* AlCaNi in Pbcm, No. 57: r2SCAN cell length a 5.608 Å, unit cell dimension b 7.554 Å, lattice constant c 5.394 Å, ρ_calc 3.655 g/cm3, nearest-neighbor distance averaged over all atoms 2.566 Å, closest atom–atom distance 2.443 Å
* Ag3Pd5 in Cmmm, No. 65: r2SCAN cell length a 7.882 Å, unit cell dimension b 8.087 Å, lattice constant c 3.946 Å, ρ_calc 11.30 g/cm3, nearest-neighbor distance averaged over all atoms 2.787 Å, average bond length from Ag to its 12 closest atoms 2.815 Å
* HfFe5B2 in Immm, Ni substituting for Fe (9-fold site), 1 in 15: r2SCAN cell length a 3.212 Å, unit cell dimension b 6.538 Å, lattice constant c 8.380 Å, average of the 9 shortest interatomic distances from the doping site 2.363 Å, atomic volume change ΔΩ/Ω0 -0.413 %
* Hf2S3TaTe3, substitutional Bi on the Te site (Bi_Te) (site 2 of 3) in a sheet, 1-in-9 replacement: r2SCAN cell length a 3.663 Å, unit cell dimension b 19.30 Å, thickness excluding van der Waals radii 3.987 Å, average of the 3 shortest interatomic distances from the doping site 2.964 Å, relative change in area per atom -0.710 %
* Hg2Zn6S5Se3 in R3m: r2SCAN cell length a 3.953 Å, lattice constant c 78.83 Å
* CdRaSb2Sr in Cmc2_1, No. 36, substitutional Bi on the Sb site (Bi_Sb) (8-fold site), 1-in-12 replacement: r2SCAN cell length a 4.900 Å, unit cell dimension b 19.16 Å, lattice constant c 7.893 Å, average of the 8 shortest interatomic distances from the doping site 3.394 Å, atomic volume change ΔΩ/Ω0 0.426 %
* W2N3 (ditungsten trinitride) in Cm, No. 8: r2SCAN cell length a 4.992 Å, unit cell dimension b 8.592 Å, lattice constant c 5.341 Å
* AlGaMgSe2Te2 in P1, No. 1, substitutional S on the Se site (S_Se) (site 2 of 2), with 10% sulfur: HSE06 cell length a 5.967 Å, unit cell dimension b 6.052 Å, lattice constant c 6.937 Å, average of the 3 shortest interatomic distances from the doping site 2.364 Å, atomic volume change ΔΩ/Ω0 -0.595 %
* Co2Ga4Hf3 in P3, No. 143: r2SCAN cell length a 6.553 Å, lattice constant c 3.786 Å
* GeP, O substituting for P in a sheet, 1 in 18: r2SCAN cell length a 3.609 Å, thickness excluding van der Waals radii 4.627 Å, average of the 3 shortest interatomic distances from the doping site 2.014 Å, relative change in area per atom -1.228 %
* Cu3S4V in I-42m, No. 121: r2SCAN cell length a 5.239 Å, lattice constant c 10.33 Å
* Zr2C (dizirconium carbide) in C2/m, No. 12, substitutional S on the C site (S_C), 1-in-12 replacement: r2SCAN cell length a 5.820 Å, unit cell dimension b 3.361 Å, lattice constant c 5.720 Å, average of the 6 shortest interatomic distances from the doping site 2.473 Å, atomic volume change ΔΩ/Ω0 1.205 %
* sillimanite (Al2SiO5) in Pnma, Li substituting for Al (4-fold site), 1 in 8: HSE06 cell length a 7.711 Å, unit cell dimension b 5.791 Å, lattice constant c 7.502 Å, average of the 4 shortest interatomic distances from the doping site 1.852 Å, atomic volume change ΔΩ/Ω0 0.773 %
* CsSbSn in P6_3mc, No. 186, substitutional Si on the Sb site (Si_Sb), 1-in-8 replacement: r2SCAN cell length a 4.489 Å, lattice constant c 14.17 Å, average of the 3 shortest interatomic distances from the doping site 2.701 Å, atomic volume change ΔΩ/Ω0 -1.830 %
* In4BSb5 in Cm, Ga substituting for In (site 1 of 2), 1 in 12: r2SCAN cell length a 7.675 Å, unit cell dimension b 22.25 Å, lattice constant c 4.404 Å, average of the 4 shortest interatomic distances from the doping site 2.688 Å, atomic volume change ΔΩ/Ω0 -1.344 %
* MnRh4Ti5 in P4/mmm, No. 123: r2SCAN cell length a 2.985 Å, lattice constant c 16.13 Å, ρ_calc 8.156 g/cm3, nearest-neighbor distance averaged over all atoms 2.624 Å, closest atom–atom distance 2.547 Å
* Ni2GeO4 in Fd-3m, Cr substituting for Ge, 1 in 4: r2SCAN cell length a 8.224 Å, average of the 4 shortest interatomic distances from the doping site 1.807 Å, atomic volume change ΔΩ/Ω0 0.058 %
* NbS10Sn2V2 in P-3m1, No. 164, substitutional Bi on the Sn site (Bi_Sn), 1-in-6 replacement: r2SCAN+D3(BJ) cell length a 3.487 Å, lattice constant c 28.99 Å, average of the 6 shortest interatomic distances from the doping site 2.646 Å, atomic volume change ΔΩ/Ω0 1.135 %
* AlAsIn5P5 in Cm, No. 8, substitutional Sb on the P site (Sb_P) (site 1 of 5), 1-in-15 replacement: r2SCAN cell length a 13.82 Å, unit cell dimension b 4.174 Å, lattice constant c 11.82 Å, average of the 4 shortest interatomic distances from the doping site 2.709 Å, atomic volume change ΔΩ/Ω0 1.917 %
* PtS2 (platinum disulphide) in Pnnm, No. 58: r2SCAN cell length a 5.334 Å, unit cell dimension b 5.511 Å, lattice constant c 3.673 Å, ρ_calc 7.973 g/cm3, nearest-neighbor distance averaged over all atoms 2.392 Å, average bond length from Pt to its 6 closest atoms 2.402 Å; vs experiment: PtS2 (hexagonal, P-3m1): density 7.66 g/cm³ (powder)
* HfNb2S8Ta, substitutional Te on the S site (Te_S) (next to 2 Nb and 1 Ta) in a sheet, 1-in-24 replacement: r2SCAN cell length a 3.462 Å, unit cell dimension b 11.99 Å, thickness excluding van der Waals radii 3.629 Å, average of the 3 shortest interatomic distances from the doping site 2.801 Å, relative change in area per atom 0.607 %
* InIr4Se8 in I-4m2, No. 119, substitutional Rh on the Ir site (Rh_Ir), 1-in-8 replacement: r2SCAN cell length a 7.518 Å, lattice constant c 10.61 Å, average of the 6 shortest interatomic distances from the doping site 2.514 Å, atomic volume change ΔΩ/Ω0 -0.197 %
* NiMn6Pd in Pmm2: PBEsol (remark: doubtful) cell length a 2.530 Å, unit cell dimension b 8.078 Å, lattice constant c 4.301 Å, ρ_calc 9.347 g/cm3, nearest-neighbor distance averaged over all atoms 2.421 Å, average bond length from Ni to its 12 closest atoms 2.522 Å
* AuCaSi3Sr in Fmmm, No. 69, substitutional Pt on the Au site (Pt_Au), 1-in-4 replacement: r2SCAN cell length a 8.280 Å, unit cell dimension b 9.028 Å, lattice constant c 14.33 Å, average of the 3 shortest interatomic distances from the doping site 2.362 Å, atomic volume change ΔΩ/Ω0 -0.611 %
* BiGeLa4Te2 in P2/m, No. 10: r2SCAN cell length a 7.968 Å, unit cell dimension b 4.579 Å, lattice constant c 7.982 Å
* AgNiPt4 in P4/mmm, No. 123: r2SCAN cell length a 2.754 Å, lattice constant c 11.75 Å, ρ_calc 17.65 g/cm3, nearest-neighbor distance averaged over all atoms 2.676 Å, closest atom–atom distance 2.598 Å
* AlGePSr2 in P2_1/m, No. 11: r2SCAN cell length a 7.556 Å, unit cell dimension b 4.257 Å, lattice constant c 9.377 Å, ρ_calc 3.529 g/cm3, nearest-neighbor distance averaged over all atoms 2.604 Å, interaxial angle β in the conventional cell 107.4 deg
* Pb5SnS3Se3 in Pmm2: r2SCAN cell length a 4.269 Å, unit cell dimension b 6.074 Å, lattice constant c 12.91 Å
* Ag2BeS4Sn in I-4, No. 82: r2SCAN cell length a 5.735 Å, lattice constant c 10.32 Å
* Al3Ga4N5P2 in Cm, No. 8: r2SCAN cell length a 24.47 Å, unit cell dimension b 3.342 Å, lattice constant c 4.624 Å
* Sr-åkermanite (Sr2MgSi2O7) in P-421m: r2SCAN cell length a 8.013 Å, lattice constant c 5.163 Å; vs experiment: a = 8.01, c = 5.164 Å (powder X-ray diffraction)
* La2ScIr4Ga3 in C222: r2SCAN cell length a 6.007 Å, unit cell dimension b 6.009 Å, lattice constant c 10.82 Å